Computed values

| Compound | Space group | Case | Theory | Remark | Result | measured |
|---|---|---|---|---|---|---|
| InAl3O6 | Cm | - | MACE-MPA-0 (machine-learned potential) | - | Debye temperature from elastic wave velocities 615.9 K | - |
| trigonal K₃NaTeSeO₈ | P3m1 | - | r²SCAN+rVV10 | - | volume 16.1 A^3/atom | - |
| Zn3Cd2S3Se2 | Cm | - | PET-OMat-S (machine-learned potential) | - | heat of formation -0.71 eV atom⁻¹ | - |
| tetragonal HfZrO₄ (110) | I4₁/a | 5.4 Å thick layer | GGA-PBEsol | - | EA 2.44 eV | - |
| layered LiCoO₂ | - | neutral lithium monovacancy (V_{Li}), 28-site supercell | GGA-PBEsol | doubtful | calculated maximum gap around the Fermi energy 0.877 eV | - |
| monoclinic AgCu₂Sn | P2₁/m | neutral silver monovacancy (V_{Ag}), 32-atom simulation cell, with respect to the elemental phases | LDA | - | formation energy E_f 0.41 eV | - |
| NbMoS4 | C2/m | sheet, 1 layer | LDA | - | energy of cleavage 0.35 J m-2 | - |
| orthorhombic SnC₂Si₅ | Amm2 | - | GFN1-xTB (tight binding) | doubtful: the average over energy may be far from the value at the Fermi level itself, and can even change the other way | density of states N(E) averaged over approximately E_F ± 0.4 eV 0.196 states/eV per atom | - |
| rhombohedral InAlS₃ | R3c | - | GGA-PBEsol | - | calculated E_g 1.59 eV | - |
| GaAl3As2SbP | Pm | neutral Ga-on-P antisite, 32-atom cell | GGA-PBEsol | - | avg. 1NN radial relaxation around the defect (+ outward, − inward) 0.054 angstrom; maximum host-atom displacement 0.201 angstrom | - |
| monoclinic Ta₅NbN₃ | Cm | substitutional sulfur impurity at the nitrogen site (S_{N}) (site 2 of 2), 1/9 substitution | GGA-PBE | - | density of states N(E) averaged over approximately E_F ± 0.4 eV 0.458 states/eV per atom | - |
| InGaAs2 | P3m1 | (11-20) surface, 4.2 Å film | r²SCAN+D3(BJ) | - | calculated E_g 2.03 eV | bulk Ga0.5In0.5As (alloy, F-43m): band gap = 0.81 eV |
| rhombohedral Be₃CdS₂Te₂ (112̄0) | R3m | 5.9 Å thick layer | GGA-PBE | - | calculated E_g 1.60 eV | - |
| β-AuSe | C2/m | - | PBE+D3(BJ) | doubtful | a 7.745 angstrom; cell parameter along the c axis 6.497 angstrom | a = 8.363 Å (powder X-ray diffraction, on the paper's own axes) |
| orthorhombic YSc₂N₃ (010) | Immm | 4.6 Å thick layer | LDA | - | EA 2.77 eV | - |
| tetragonal SrAgSeF (100) | P4/nmm | 8.4 Å thick layer | GGA-PBEsol | - | calculated minimum direct energy gap 0.742 eV | - |
| tetragonal LaBiAl₂O₆ | P4₂/mcm | - | GGA-PBEsol | - | calculated E_g 2.85 eV | - |
| tetragonal YScN₂ | P4/nmm | - | PET-MAD-S 1.6+D3(BJ) (machine-learned potential) | - | volume 13.0 A^3/atom | - |
| trigonal InGa₂Al₃N₆ | P3m1 | - | GGA-PBEsol | - | calculated maximum gap around the Fermi energy 1.024 eV; calculated energy gap between occupied and unoccupied states 1.024 eV | - |
| orthorhombic PtNiSi₂ (100) | Pmn2₁ | 5.2 Å thick layer | GGA-PBE | doubtful: it includes the strain energy of another functional's geometry | surface energy σ 1.76 J m-2 | - |
| orthorhombic Nb₂WMo₃ (010) | Cmm2 | 6.8 Å thick layer | GGA-PBEsol | - | density of states N(E) averaged over approximately E_F ± 0.2 eV 0.971 states/eV per atom | - |
| TaCo2Al | P4/mmm | (110) surface, 5.9 Å film | PET-OMAD-S (machine-learned potential) | - | surface energy σ 2.41 J m-2 | - |
| WO₂ | - | slab cut parallel to the (100) plane, ≈10 Å thick, O → Se substitution at the outermost O sites | GGA-PBEsol | - | density of states N(E) averaged over approximately E_F ± 0.2 eV 0.448 states/eV per atom | - |
| monoclinic Nb₄Ta₂C₃ (100) | C2/m | 8.1 Å thick layer | PET-OMat-S (machine-learned potential) | - | surface energy σ 3.12 J m-2 | - |